DFT results

Task: estimate the GLLB-SC result for the (001) surface of β-SnF2 [P212121] (16.5 Å film) (remark: doubtful: the cells may differ in a second way, such as a distortion that only some of them made, so their differences needn't come from the stated change).
Answer: calculated lowest direct band-gap energy E_dir 6.098 eV

Q: What does GLLB-SC give for ordered Sn0.5Ge0.5I2 [P2/m, monoclinic]?
A: The calculated bandgap energy is 2.75 eV.

Task: estimate the DFT-PBEsol result for Sn2SiGeO8 [Immm].
Answer: direction-averaged hole mass mh (harmonic mean) 1.387 m0

Task: estimate the LDA+U result for Cu2CoO3 [Pmmn, orthorhombic] (remark: not the ground state; doubtful).
Answer: near-Fermi-level density of states (DOS, window half-width ≈ 0.4 eV) 0.140 states/eV per atom, degree of spin polarisation around EF -7.48 % and maximum local spin moment 2.509 μB

Q: What does PET-MAD-S 1.6 (machine-learned potential) give for a (110)-oriented surface of aluminum nitride [Fm-3m, cubic] (10.0 Å thick film)?
A: The E_surf is 3.44 J m⁻².

Task: estimate the rev-vdW-DF2 result for an atomically thin sheet of α-germanium monosulfide (1 ML).
Answer: E_vac − E_VBM 5.11 eV
Experiment gives GeS (orthorhombic layered, Pnma) an ionisation energy of 5.74 eV (XPS).

Q: What does r²SCAN+rVV10 give for a neutral Li-on-Pb antisite in Li2MgPb [P63/mmc] (24-atom cell) (remark: doubtful: the moment doesn't fit the electron count, so bands are partly filled on this k-mesh)?
A: The calculated occupied-unoccupied gap is 0.000 eV.

Q: What does PET-MAD-S 1.6 (machine-learned potential) give for a neutral Zr vacancy in HfZrSe2Te2 [P3m1] (24-atom cell, from the pure elements) (remark: doubtful: it includes the strain energy of another functional's geometry)?
A: The E_f is 5.27 eV.

Task: estimate the DFT-PBEsol result for the Hf_Sc defect (6-fold site) in Sc2ZnO4 [R3m, rhombohedral] (1/8 substitution).
Answer: lattice parameter a 3.363 Å, unit cell dimension c 25.94 Å, mean distance between the dopant and its 6 nearest neighbours 2.143 Å and atomic volume change ΔΩ/Ω0 0.051 %

Q: What does PBE+D3(BJ) give for a (100)-oriented surface of argutite (germania) (4.5 Å thick film) (remark: doubtful: it includes the strain energy of another functional's geometry)?
A: The E_surf is 1.08 J m⁻².

Task: estimate the SCAN result for the (001) surface of InGaAlN3 [P21] (4.9 Å film).
Answer: electron affinity 4.37 eV

Q: What does DFT-PBEsol give for MgTaNbO6 [P-42_1m, tetragonal]?
A: The conduction-band effective mass is 1.94 m0.